{"formula": "α″-cadmium arsenide", "experiment": "Cd3As2 (I41/acd): volume = 25.36 Å³/atom (100 K, diffraction)", "xc": "r2SCAN+rVV10", "average volume per atom [Å^3/atom]": 26}
{"formula": "tetragonal MgPd6As", "sg": "No. 123", "xc": "r2SCAN", "average volume per atom [Å^3/atom]": 15}